Simulation summary

Crystal  Symmetry  System  experiment  Functional  Calculated band gap [eV]
CaBa  Cmmm  on the lattice of BaSr  -  HSE06  0.00
MgInGa4O8  F-43m  -  -  HSE12s  0.00
AlZnBO4  I-4  at 4 GPa  -  vdW-DF3-opt1  4.15
ScGe2SbSe5  Cm  -  -  HLE17  1.02
ScTiP2  R-3m  at 10 GPa  -  BEEF-vdW  0.00
CuAuIrTi  Pmmm  -  -  HSE06  0.00
Sn3Fe6Si2Ge  Immm  -  -  HSE06  0.00
4Hb-TaS2  P63/mmc  -0.5% biaxial strain in the (0001) plane  -  optB88-vdW  0.00
MoAs2  C2/m  +4.5% uniaxial strain along [001], other dimensions held  unstrained MoAs2 (C2/m): band gap = 0 eV (a metal, no gap)  PBEsol  0.00
3R-InSe  -  +3% uniaxial strain along [1-100]  unstrained InSe (γ, R3m): band gap = 1.25 eV (single crystal, 298 K, PL peak energy, exfoliated multilayer flake about 20 nm thick, photoluminescence)  HSE06+D3(BJ)  0.91
B4PAsSb2  Pmm2  at 2 GPa  -  HSE06  0.84
ZnCuSr2O4  P4/mmm  +2% biaxial strain in the (001) plane  -  HSE06  0.00
IrCoGe2  Pmn21  +2% uniaxial strain along [010], other dimensions held  -  r²SCAN  0.00
HfZrS3Se  Pm  -  -  HSE06+D3  1.55
Mn2Hg2CdO5  R3m  on the lattice of CdHg2Zn2O5  -  PBEsol  0.00
Rh3Pt  Pmm2  on the lattice of PtAu3  -  PBEsol  0.00
ZnCaP  C2/m  +3% uniaxial strain along [010]  -  evGW0@r2SCAN  1.16
SrMg2H6  P4/mmm  at 16 GPa  -  MS2  3.16
CsPO3  Immm  -  -  B1WC  6.43
In2CuPSe2  I-4m2  at 8 GPa  -  sX-LDA  1.20
VCu3S3Te  R3m  -  -  TPSSh  1.48
BaCF  C2/m  +1.2% biaxial strain in the (001) plane  -  optB88-vdW  3.32
Nb2CSi  P63/mmc  -  -  LDA (VWN)  0.00
NbWSi4  P4/nmm  -  -  HSE06  0.00
GePTe3  R-3  -3% biaxial strain in the (0001) plane  -  LDA  0.00
RbAuS2  P4/mbm  -  -  HSE06  2.16
SrAgIn2Ge  I4mm  -  -  MS-B86bl  0.00
scheelite LuNbO4  I41/a  -  -  DD-r2SCANH  6.18
KBe2BO3F2  R32  -  optical gap = 9.7 eV (7 K, lowest)  LDA  5.92
Cd3Mg2Te5  R3m  -  Cd0.6Mg0.4Te (alloy, F-43m): band gap = 2.35 eV (film, 5 K)  MS0  1.46
TlRbGe2Cl6  R3  -  -  HSE06  4.34
RbAu  Fm-3m  on the lattice of CsAu  -  HSE06  2.85